DFT results

* KLiO8I2 (R-3m), P = 5 GPa: CHGNet 0.3.0 (machine-learned potential) cell volume per atom 15 Å³ per atom
* Ga8SnGeO16 (P-1): PBEsol cell volume per atom 11 Å³ per atom
* Cd3ZnSSe3 (Cm), +3% biaxial strain parallel to (001): PET-OMAD-S (machine-learned potential) cell volume per atom 26 Å³ per atom
* L10 NbIr: PBE cell volume per atom 16 Å³ per atom [experimental value: volume 15.65 Å³/atom (diffraction)]
* SnSi3Ge4 (Cm), +0.8% biaxial strain parallel to (001): PET-MAD-S 1.6 (machine-learned potential) cell volume per atom 23 Å³ per atom
* body-centered tetragonal indium: PBEsol cell volume per atom 26 Å³ per atom [experimental value: volume 25.49 Å³/atom (diffraction)]
* GaAlPSb (R3m), -1.5% biaxial strain parallel to (10-10): PBEsol cell volume per atom 24 Å³ per atom
* Ti2PdAu (Pmm2), [001] axis strained uniaxially by +1.5%: PBE cell volume per atom 16 Å³ per atom
* magnesium germanium nitride (R3m), +0.75% biaxial strain parallel to (0001): MACE-MPA-0 (machine-learned potential) cell volume per atom 13 Å³ per atom
* GaAl6N7 (R3m), -1.5% biaxial strain parallel to (0001): PBEsol cell volume per atom 10 Å³ per atom
* GdAu2 (P6/mmm), P = 3 GPa: PBEsol cell volume per atom 20 Å³ per atom
* VCo6PO12 (P1): PBE+U cell volume per atom 10 Å³ per atom
* Cd3Zn (Pm-3m): TPSS cell volume per atom 20 Å³ per atom
* Sn3SiO8 (P2): MACE-MPA-0 (machine-learned potential) cell volume per atom 11 Å³ per atom
* Cr2SeTe (P-6m2): PBEsol cell volume per atom 19 Å³ per atom
* GeSiO4 (Cc), +1% biaxial strain parallel to (100): BLYP cell volume per atom 16 Å³ per atom
* MoHfCN (R3m): SevenNet-l3i5 (machine-learned potential) cell volume per atom 11 Å³ per atom
* V6PtSi (Pm-3), -2.25% biaxial strain parallel to (001): PET-OMat-S (machine-learned potential) cell volume per atom 13 Å³ per atom
* cubic diamond (carbon): SevenNet-0 (machine-learned potential) cell volume per atom 6 Å³ per atom [experimental value: volume 5.67 Å³/atom (323 K, diffraction)]
* TaSi4C3Ge2 (P3m1): GFN1-xTB (tight binding) cell volume per atom 15 Å³ per atom
* Rb2AgInBr6 (Fm-3m): PBEsol cell volume per atom 32 Å³ per atom
* B2 RuGa (Pm-3m): MACE-MPA-0 (machine-learned potential) cell volume per atom 14 Å³ per atom [experimental value: volume 13.64 Å³/atom (diffraction)]
* LiAgB2Si2 (P-3m1), P = 4.5 GPa: WC cell volume per atom 13 Å³ per atom
* manganese diboride (P6/mmm): BLYP (remark: not the ground state) cell volume per atom 8 Å³ per atom [experimental value: volume 7.92 Å³/atom (diffraction)]